* TaS (113) (P4/nmm, No. 129): r²SCAN+rVV10 electron work function 4.30 eV
* Zr2S (P4/mmm): a learned potential, on a structure that the potential relaxed and DFT didn't MLIP-relaxed volume (no DFT relaxation) 19.49 A^3/atom, formation energy from a machine-learning potential on its own relaxed structure without DFT relaxation -1.164 eV/atom, energy relative to competing phases from a machine-learning potential, on a geometry optimized with the potential but not with DFT 101 meV/atom
* Hf5Ta2C6O2 (P-3m1), (0001) surface: r2SCAN electron work function 5.11 eV
* normal spinel Al₂MgO₄: r2SCAN calculated smallest direct band-gap energy Eg,dir 6.21 eV
* Ti8SnGe16O47 (P1): HSE06 E_f -2.10 eV/atom
* Au₅MgBa₃ (P6̄2m, No. 189): r2SCAN incompressibility 44 GPa
* AuCu₁₆Gd₇O₃₂ (P1, No. 1): r²SCAN+U E_f -1.69 eV/atom
* BeCdTe₂ (I4̄2d, No. 122), start: r²SCAN: G₀W₀@r²SCAN smallest direct quasiparticle gap from G0W0 on top of r2SCAN 3.05 eV, energy difference between the lowest direct and fundamental quasiparticle gaps (G₀W₀, r²SCAN starting point) 0.00 eV
* Ta2Co3Si (R-3m): r2SCAN D_calc 12.51 g/cm³, formation energy with respect to competing phases 21 meV/atom, cohesive energy (E_coh) 6.18 eV/atom, density of states at the Fermi energy 0.77 per eV per atom
* Al₂Si₂Se₇ (C2, No. 5): r2SCAN D_calc 3.86 g/cm³, formation energy with respect to competing phases 36 meV/atom, cohesive energy (E_coh) 3.82 eV/atom
* In2Zr8N9 (R-3m): r2SCAN D_calc 6.94 g/cm³, formation energy with respect to competing phases 36 meV/atom, cohesive energy (E_coh) 6.58 eV/atom, density of states at the Fermi energy 0.25 per eV per atom
* Pd₂CsGeAs (P2₁/m, No. 11): r2SCAN E_f -0.51 eV/atom
* Cs₁₆Li₁₆Co₇O₃₂S (P1, No. 1): r²SCAN+U E_f -1.66 eV/atom
* Ru3Be (P63/mmc), (20-21) surface: r2SCAN electron work function 4.93 eV
* Ga₂TeS (010) (Pnnm, No. 58): r²SCAN+rVV10 IP 5.46 eV
* PrGa2Al2 (I4/mmm): r2SCAN G 32 GPa, Young modulus 85 GPa
* corundum-type Ga₂O₃: r2SCAN elongation of the Wulff shape 1, Wulff shape flatness 1.15, Wulff-shape surface energy Σγ_hkl A_hkl/ΣA_hkl 1.43 J/m^2, formation energy at a particle size of 5 nm -1.959 eV/atom, Wulff shape sphericity Ψ 0.94
* AlInO₃ (R3̄, No. 148): G0W0 with spin-orbit coupling calculated band gap Eg 5.09 eV
* InNi₄Nd₄ (010) (Immm, No. 71): r2SCAN non-dissociative N₂ adsorption energy with the r2SCAN functional -1.37 eV
* W₂TlSbSe₆ (Pc, No. 7): HSE06+D3 volume 22.9 A^3/atom
* NbNaO₃ (P2₁2₁2₁, No. 19): HSE06+D3 volume 11.4 A^3/atom [measured: NbNaO3 (Pbcm): volume 11.88 Å³/atom (diffraction)]
* Bi₉Te₁₃ (Cm, No. 8): r²SCAN+rVV10 D_calc 6.20 g/cm³, formation energy with respect to competing phases 85 meV/atom, cohesive energy (E_coh) 2.70 eV/atom, density of states at the Fermi energy 0.12 per eV per atom
* Al₂CaC₂ (P3̄m1, No. 164): an optimally tuned hybrid (PBE-based) calculated energy difference ΔEg between the smallest direct and fundamental band gaps using the optimally tuned (OT) hybrid 1.14 eV, tuned amount of Fock exchange in the short range 18.5 %, position variance ⟨r²⟩ − ⟨r⟩² of the tuning Wannier function 2.39 Å²
* ThCeO₄ (P3̄m1, No. 164): HSE06 calculated band gap Eg 3.14 eV
* CeSc₃In₄B₈O₂₄ (R3̄, No. 148), neutral O monovacancy (V_O): HSE06 change in total cell magnetization due to one vacancy 0.00 μB
* ZnSBr₂ (R3m, No. 160): HSE06 calculated band gap Eg 3.56 eV
* Mo₃TaLiS₈ (P6₃/mmc, No. 194): r2SCAN volume 18.4 A^3/atom
* Aurivillius-phase Ta₂Bi₂SrO₉ (Cmc2₁, No. 36), interstitial Cu atom (Cuᵢ): the study of a defect (r²SCAN, against HSE06's band edges) energy of formation of the defect with the Fermi energy at the gap centre, in the growth limit that favours it 0.92 eV, Cu_i formation energy (EF at midgap, elemental Cu reference) 0.92 eV
* MnCo3B2 (Fmm2), (130) surface: r2SCAN surface energy γ 2.73 J/m^2
* In₂Zn₁₃Mg₁₃Te₁₄Se₁₄ (101̄7) (R3, No. 146): r2SCAN (remark: may be polar) surface energy γ 0.51 J/m^2
* Y₂NaS₃ (103) (Immm, No. 71): r2SCAN electron work function 2.35 eV
* LiLaO₃ (P2₁/c, No. 14): r2SCAN D_calc 4.91 g/cm³, formation energy with respect to competing phases 116 meV/atom, cohesive energy (E_coh) 5.19 eV/atom